First-principles data

According to r²SCAN, AlBN₂ [R3m, No. 160] (under 1.5 GPa) has a softest optical mode frequency at q = 0 (negative if unstable) of 317.3 cm^-1, a lattice thermal conductivity at 300 K, averaged over x, y and z of 26.18 W m-1 K-1, a basal-plane (⊥ c) lattice thermal conductivity at T = 300 K of 20.53 W m-1 K-1 and an average lattice thermal conductivity of the isotopically pure crystal at 300 K of 26.46 W m-1 K-1. According to rigid-ion Morse (force field), ZnO (+1.2% biaxial strain parallel to (101̄0)) has a volume per atom of 11.7 Å³ per atom. Experiment gives unstrained ZnO (P63mc) a volume of 11.90 Å³/atom (293 K, diffraction). According to EAM (force field), Fe₂Co₃Pt [P4mm, No. 99] (remark: doubtful: it relaxed to a cell whose proportions differ from the given one's by over 8%) has a bulk modulus B_0 of 219 GPa. At the GGA-PBEsol level, MgLaNS [R3m, No. 160] (remark: doubtful: the cell is unstable against strain in DFT) shows a C11 of 102.2 GPa, a C12 of 112.0 GPa, a C13 of 57.92 GPa, a C33 of 141.4 GPa and a C44 of 38.65 GPa.